r2SCAN meta-GGA run on MgCu2Se2 in No. 164 finished: formation energy = -0.61 eV per atom
r²SCAN+D3(BJ) run on HfSnS2Te2 in P3m1, +2% uniaxial strain along [11-20] finished: volume = 27.6 Å³ per atom
rVV10 run on Sn3ZnO4 in No. 38 (remark: without LO-TO splitting) finished: highest zone-center phonon frequency = 482 cm⁻¹
HSE06 hybrid DFT run on K2RhO2F in No. 164 finished: volume = 13.8 Å³ per atom
DFT-LDA run on MgAl2GeN4 in I-4 (remark: doubtful: it includes the strain energy of another functional's geometry) finished: formation energy = -1.23 eV per atom
HSE06 hybrid DFT run on IrPt2Zn in No. 123 finished: calculated band gap = 0.00 eV
HSE06 hybrid DFT run on Ta3NbW2Zn2 in No. 107 finished: bulk modulus = 201 GPa
r2SCAN meta-GGA run on FePdNi in No. 107 finished: longitudinal speed of sound in a polycrystal = 5.343 km/s, transverse speed of sound in a polycrystal = 2.622 km/s, elastic Debye temperature = 376.7 K
r2SCAN meta-GGA run on AgSb in No. 11 finished: volume = 22.5 Å³ per atom
r2SCAN meta-GGA run on NiAgZn5 in No. 123 finished: density of states within about 0.2 eV of the Fermi level = 0.351 states/eV per atom
optPBE-vdW run on TlGeP in No. 156, on the lattice of AlGeP finished: calculated band gap = 0.00 eV
HISS run on magnesium molybdate in No. 14 finished: calculated smallest direct gap = 7.022 eV, shear modulus (Hill average) = 9.05 GPa, Young's modulus (Hill average) = 23.43 GPa, Poisson's ratio (Hill average) = 0.294, longitudinal speed of sound in a polycrystal = 4.001 km/s, transverse speed of sound in a polycrystal = 2.159 km/s [experiment: MgMoO4 (C2/m): band gap 4.97 eV (single crystal, optical absorption edge)]
GGA-PBEsol run on HfTaNbC3 in P3m1, +2.4% biaxial strain in the (11-20) plane finished: calculated band gap = 0.00 eV
optB88-vdW run on strontium monotelluride in No. 194 (remark: without LO-TO splitting) finished: highest zone-center phonon frequency = 167 cm⁻¹
r²SCAN+D3(BJ) run on CuAgHgGeS3Te in No. 1 finished: formation energy = -0.30 eV per atom
PET-MAD-S 1.6 (machine-learned potential) run on HgInPTe in No. 160 finished: bulk modulus = 52 GPa
r2SCAN meta-GGA run on BaCdF4 in No. 36 finished: mean electronic relative permittivity = 2.374, long-wavelength refractive index (mean over directions) = 1.541
mTASK run on TiNbF6 in No. 225 finished: calculated band gap = 0.00 eV
GGA-PBEsol run on Li2YScS4 in No. 10 finished: static dielectric constant = 20.0
HSE06 hybrid DFT run on Ba2Cu2Cd2S5 in C2/m, +2% uniaxial strain along [001], other dimensions held finished: calculated band gap = 2.15 eV [experiment: unstrained Ba2Cu2Cd2S5 (C2/m): band gap 2.21 eV (UV-vis diffuse reflectance)]
optB88-vdW run on Ba3MgO4 in No. 47 (remark: doubtful) finished: mean electron effective mass = 0.57 electron masses
MACE-MPA-0 (machine-learned potential) run on zirconium orthogermanate in No. 65 (remark: without LO-TO splitting) finished: highest zone-center phonon frequency = 742 cm⁻¹ [experiment: ZrGeO4 (I41/a): highest zone-centre phonon 802 cm⁻¹ (powder, Raman spectroscopy)]
r2SCAN meta-GGA run on SrMoF6 in I4/m, +1% uniaxial strain along [110] finished: volume = 21.0 Å³ per atom
HSE06 hybrid DFT run on BaWSe4 in No. 88 finished: calculated smallest direct gap = 1.752 eV
HSE06+D3(BJ) run on ZrTiMo2S8 in Cm finished: bulk modulus = 59 GPa
DSH run on ScIn3BN5 in R3m finished: calculated smallest direct gap = 1.349 eV
GGA-PBEsol run on Zr2AlB6 in No. 166 finished: density of states within about 0.4 eV of the Fermi level = 0.164 states/eV per atom, shear modulus (Hill average) = 193.2 GPa, Young's modulus (Hill average) = 452.6 GPa, highest zone-centre vibration of the computed cell = 879.3 cm⁻¹, energy of mixing from ZrB2 and AlB2 in the P6/mmm structure = 56.59 meV/atom, Poisson's ratio (Hill average) = 0.171
HISS run on ordered In0.75Al0.25Bi in No. 160 finished: density of states within about 0.2 eV of the Fermi level = 0.028 states/eV per atom
WC run on Pd4Zn2InSn in P4/mmm finished: density of states within about 0.2 eV of the Fermi level = 0.361 states/eV per atom
AFQMC run on distrontium silicate in No. 139 finished: cohesive energy = 5.813 eV/atom
GGA-PBEsol run on Al3P2Sb in No. 156, -2.4% uniaxial strain along [11-20] finished: energy relative to the unstrained cell = 4.344 meV/atom, uniaxial stress, positive in tension = -2.080 GPa
HISS run on CdZn2S2Se in No. 21, +1.5% biaxial strain in the (001) plane finished: volume = 20.4 Å³ per atom